Calculations on PbMn2F6 in P-31m (NM calculation) with r²SCAN yield an atomic volume of 13.7 A^3/atom.

With GGA-PBEsol, we obtain for Pb3Cd2S5 in I4/mmm an atomic volume of 23.5 A^3/atom.

Calculations on copper zinc tin sulphide in Aem2 with r²SCAN yield an atomic volume of 20.0 A^3/atom. As measured, Cu2ZnSnS4 (I-4) has a volume of 20.02 Å³/atom (293 K, diffraction).

With r²SCAN+D3(BJ), we obtain for C12H4F4Cl2O2 in P-1 (4 GPa) an atomic volume of 10.3 A^3/atom.

Calculations on GeSi2O6 in C222 with rigid-ion Morse (force field) yield an atomic volume of 14.9 A^3/atom.

Calculations on copper cadmium tin selenide in Ama2 with GGA-PBEsol yield an atomic volume of 24.1 A^3/atom. When Cu2CdSnSe4 (I-42m) is measured, the volume is 24.26 Å³/atom (diffraction).

With PET-OMat-S (machine-learned potential), we obtain for Pd2PtNiSi4 in Amm2 an atomic volume of 13.9 A^3/atom.

With DFT-LDA, we obtain for C4H10F4SiS2 in P21/c an atomic volume of 9.0 A^3/atom.

With HSE12s, we obtain for A15 V3Sn an atomic volume of 14.7 A^3/atom. When it is measured, the volume is 15.35 Å³/atom (diffraction).

Calculations on Ti2CoGe2 in C2/m (15 GPa) with GGA-PBEsol yield an atomic volume of 13.3 A^3/atom.

With GGA-PBEsol, we obtain for Fe5Co6Ga in Cmmm an atomic volume of 11.1 A^3/atom.

Calculations on Ag13In3 in Amm2 with BEEF-vdW yield an atomic volume of 19.5 A^3/atom.

With GGA-PBEsol, we obtain for SbIr7 in Fm-3m an atomic volume of 14.7 A^3/atom.

With r²SCAN, we obtain for Hg2PoTe in P4/mmm (+3% axial strain in the [110] direction) an atomic volume of 29.8 A^3/atom.

With SCAN+rVV10, we obtain for CdAsP in C2 (1.5 GPa) an atomic volume of 20.4 A^3/atom.

With MACE-MPA-0 (machine-learned potential), we obtain for La3Y5ScGa6 in F222 an atomic volume of 27.4 A^3/atom.